First-principles data

monoclinic In2Sb2SeTe5 (space group No. 8), point defect In_i^{0}, 30-atom supercell, referenced to the pure elements
functional: rVV10
defect formation energy: 0.70 eV

tetragonal BaAu2GaSi (space group No. 129)
functional: MACE-MPA-0 (machine-learned potential)
shear modulus (Hill average): 28.84 GPa
Young's modulus (Hill average): 75.83 GPa
elastic constant C11: 106.3 GPa
elastic constant C12: 41.15 GPa
elastic constant C13: 55.39 GPa
elastic constant C33: 97.15 GPa

Nb4SnC2P (space group P-6m2), Al substituting for Sn, 1 in 4
functional: r2SCAN+SOC
density of states within about 0.4 eV of the Fermi level: 0.410 states/eV per atom

(11-20)-oriented trigonal Li2BaSrSb2 surface (space group No. 164), t_film = 12.1 Å
functional: HSE06 hybrid DFT
ionization energy: 3.85 eV

InAl4N2P3 (space group R3m), (11-20) surface, 7.3 Å film
functional: SevenNet-l3i5 (machine-learned potential)
surface energy: 0.57 J/m2

tetragonal HfNi9Si2 (space group No. 123), point defect v_Ni^{0} (site 2 of 4), 48-atom supercell, referenced to the pure elements
functional: r2SCAN meta-GGA
defect formation energy: 1.59 eV

Rh (space group Fm-3m), Ni substituting for Rh, 1 in 27
functional: r2SCAN meta-GGA
substitution energy: 0.35 eV

(010)-oriented orthorhombic Ti3Ir2CuGaAl2 surface (space group No. 38), t_film = 18.6 Å
functional: PET-MAD-S 1.6 (machine-learned potential)
surface energy: 2.39 J/m2

zircon scandium vanadate
functional: CAM-B3LYP
theoretical widest gap near the Fermi level: 7.385 eV
theoretical gap between filled and empty levels: 7.385 eV
experimental value: optical gap 3.49 eV (77 K, lowest band of the luminescence excitation spectrum)

monoclinic Sc5SiS5 (space group No. 12)
functional: r2SCAN meta-GGA
energy of formation: -1.96 eV/atom

orthorhombic Cu2CdSnSe2Te2 (space group No. 42), point defect Cl_Te, 1 in every 8 substituted
functional: r2SCAN meta-GGA
substitution energy: -0.46 eV

WMoS3Se (space group P-3m1), As substituting for Se, 1 in 6
functional: r2SCAN+D3(BJ)
substitution energy: 1.54 eV

tetragonal NpFe4Al8 (space group No. 139), point defect Si_Al (14-fold site), x_Si = 12.5%
functional: DFT-LDA
remark: doubtful
density of states within about 0.4 eV of the Fermi level: 1.055 states/eV per atom
spin polarisation near the Fermi level: -54.76 %
net spin moment of the cell: 1.042 μB
largest spin moment on one atom: 3.404 μB

rhombohedral CuBiSeTe (space group No. 166), ultrathin sheet, number of layers: 1
functional: SevenNet-0+D3(BJ) (machine-learned potential)
energy of formation: -0.15 eV/atom

trigonal Cs2PbCl6 (cesium hexachloroplumbate(IV)) (space group No. 147), point defect v_Cl^{0}, 27-site supercell
functional: TM
theoretical widest gap near the Fermi level: 2.731 eV
theoretical gap between filled and empty levels: 0.146 eV

(10-10)-oriented rhombohedral YZrP2 surface (space group No. 166), t_film = 5.5 Å
functional: r2SCAN+D3(BJ)
density of states within about 0.2 eV of the Fermi level: 0.750 states/eV per atom

orthorhombic Ti3CoIr2Rh3Al3 (space group No. 44)
functional: HSE06 hybrid DFT
energy of formation: -1.09 eV/atom

monoclinic PtCu3 (space group No. 12), point defect v_Cu^{0} (site 3 of 3), 32-site supercell
functional: r2SCAN meta-GGA
density of states within about 0.4 eV of the Fermi level: 0.325 states/eV per atom

trigonal Cs2CoS2F (space group No. 164), point defect Co_i^{0}, 24-site supercell
functional: DFT (PBEsol)
net spin moment of the cell: 1.054 μB
largest spin moment on one atom: 0.468 μB

(10-10)-oriented trigonal CaPb2Te3 surface (space group No. 164), t_film = 11.8 Å
functional: HSE06 hybrid DFT
ionization energy: 5.26 eV

monoclinic La2Cr2C3 (space group No. 12), point defect Mo_Cr, 1 in every 8 substituted
functional: DFT (PBEsol)
substitution energy: 0.23 eV

rhombohedral GeSb2Te4 (GST124) (space group No. 160), point defect Se_Ge, 1 in every 4 substituted
functional: MACE-MPA-0 (machine-learned potential)
remark: doubtful: it includes the strain energy of another functional's geometry
substitution energy: 0.59 eV

SnPo (space group F-43m), (110) surface, 7.6 Å film
functional: r2SCAN meta-GGA
mean distance to the nearest neighbour: 3.056 Å
distance between the film's outermost nuclei: 5.188 Å
shortest distance between two atoms: 3.027 Å

M'-type lutetium tantalate, point defect Nb_Lu, 1 in every 4 substituted
functional: r2SCAN meta-GGA
lattice constant a: 4.957 Å
lattice constant b: 5.761 Å
lattice constant c: 5.224 Å
mean distance from the doped site to its 8 nearest neighbours: 2.425 Å
change in volume per atom: 3.913 %

InAl2B3N6 (space group Cm)
functional: r2SCAN meta-GGA
theoretical widest gap near the Fermi level: 1.946 eV
theoretical gap between filled and empty levels: 1.946 eV

(10-11)-oriented diyttrium carbide electride surface (space group No. 166), t_film = 6.1 Å
functional: DFT (PBEsol)
work function: 2.81 eV
experimental value: Y2C (R-3m): work function 2.9 eV (polycrystal, photoelectron spectroscopy)

RuNiCu2 (space group R3m)
functional: SevenNet-0 (machine-learned potential)
remark: without LO-TO splitting
top optical phonon: 237 cm-1

monoclinic YC (yttrium monocarbide) (space group No. 12), (010) face, t_film = 5.2 Å
functional: HSE12s
work function: 3.17 eV

IrRh2Pt (space group P4/mmm), (110) surface, 9.6 Å film
functional: r2SCAN meta-GGA
density of states within about 0.2 eV of the Fermi level: 1.360 states/eV per atom

tetragonal Fe5Al4Si (space group No. 123)
functional: HSE06 hybrid DFT
remark: doubtful: it includes the strain energy of another functional's geometry
energy of formation: 0.05 eV/atom

tetragonal InSn2Se4 (space group No. 122), point defect Sn_In^{0}, 28-atom supercell, referenced to the pure elements
functional: HSE06 hybrid DFT
remark: doubtful: it includes the strain energy of another functional's geometry
defect formation energy: 1.05 eV

tetragonal ordered Nb3Mo0.75W0.25 (space group No. 139)
functional: SevenNet-l3i5 (machine-learned potential)
shear modulus (Hill average): 24.55 GPa
Young's modulus (Hill average): 70.74 GPa
highest zone-centre vibration of the computed cell: 241.7 cm⁻¹
energy of mixing from Nb3Mo and Nb3W in the P4/mmm structure: 2.820 meV/atom
Poisson's ratio (Hill average): 0.441
longitudinal speed of sound in a polycrystal: 4.999 km/s